CsRb2Pd4Sn2 (Fmm2) | r2SCAN+rVV10 | volume: 37.1 Å³/atom
Cu₃S₂ (R32) | r²SCAN | energy of formation: -0.22 eV/atom
BaTm₆₃ (Fm3̄m) | PBEsol | bulk modulus: 45 GPa
Cu₂Ti₆O₁₃ (C2/m) | r²SCAN | net moment: 0.00 μB/atom
CaGa2O4 (P21/m) | HSE06 | theoretical band gap: 5.22 eV
Y3UGe3 (R3c) | r²SCAN | volume: 25.0 Å³/atom
Sr₂ScV₂O₉ (Pm) | r2SCAN+U | energy of formation: -2.92 eV/atom
Na₄BaTi₂Si₁₀B₂O₃₀ (P1̄) | r2SCAN+rVV10 | volume: 11.9 Å³/atom
RhBi₂ (I4/mmm) | r2SCAN+rVV10 | volume: 24.1 Å³/atom; vs observed: RhBi2 (P21/c): volume = 24.14 Å³/atom (diffraction)
Fe₇Pd₃ (P4/mmm) | r²SCAN | energy of formation: -0.01 eV/atom
CuRhO₂ (P6₃/mmc), (213̄0) face | r2SCAN+U | surface energy: 1.50 J/m2
Na₃LiMo₆Se₈ (P1̄), (010) face | r²SCAN | surface energy: 0.40 J/m2
FeCo₂Al₄ (I4/mmm) | r²SCAN | bulk modulus: 133 GPa
GdSI (Pmmn) | r2SCAN+rVV10 | net moment: 0.00 μB/atom
Cs₃Ga₂AlTe₆ (I4/mcm) | r2SCAN+rVV10 | energy of formation: -0.90 eV/atom
Pt₁₄PTe₁₃ (R3) | r²SCAN | bulk modulus: 50 GPa
KIr₂O₃(OH) (R3̄m) | r²SCAN | energy of formation: -0.87 eV/atom
Ag₂ZnSiSe₄ (I222) | r2SCAN+rVV10 | volume: 22.8 Å³/atom
YCoGe₂ (Cmcm) | r²SCAN | density: 6.95 g/cm³ | energy above competing phases: 7 meV/atom | cohesive energy: 4.76 eV/atom | states at Fermi level: 0.43 per eV per atom
Cs₂Cd₃S₄ (Pnma) | r2SCAN+rVV10 | volume: 28.9 Å³/atom
V10Re3Fe3Sb2 (I4/mmm) | r²SCAN | largest atomic moment: 2.44 μB | magnetisation: 0.00 T | size of the spin polarisation at Fermi level: 0.00 %
Cu2FeS3 (Cc) | r²SCAN | bulk modulus: 84 GPa
ZnPt11Sn12Te12 (P1) | r2SCAN+rVV10 | volume: 23.3 Å³/atom
HfSiAs (I4/mmm) | r²SCAN | shear modulus: 87 GPa | Young's modulus: 213 GPa
Cs₂Li₇Sb₃ (R3m) | r2SCAN+rVV10 | bulk modulus: 13 GPa
ZnSnN₂ (Pmc2₁) | r2SCAN+rVV10 | net moment: 0.00 μB/atom
anti-Ruddlesden-Popper Ca₄P₂O | HSE06 | theoretical least direct gap: 2.29 eV
Li₂LaAlTe₄ (I4̄2m), (100) face | r2SCAN+rVV10 | surface energy: 0.37 J/m2
Pd7PtIn2Al2 (Pm) | r2SCAN+rVV10 | energy of formation: -0.69 eV/atom
Sr₂CeZrO₆ (P2₁/c) | r²SCAN | bulk modulus: 139 GPa
BiScSnO₆ (Pnc2), (013) face | band alignment in G0W0 (on r2SCAN's bands) | ionisation energy by G0W0: 8.57 eV | electron affinity by G0W0 at the most stable face: 5.79 eV
Li5CuO4 (C2/m) | DD-r2SCANH with spin-orbit coupling | excess of the least direct gap over the band gap by DD-r2SCANH: 0.46 eV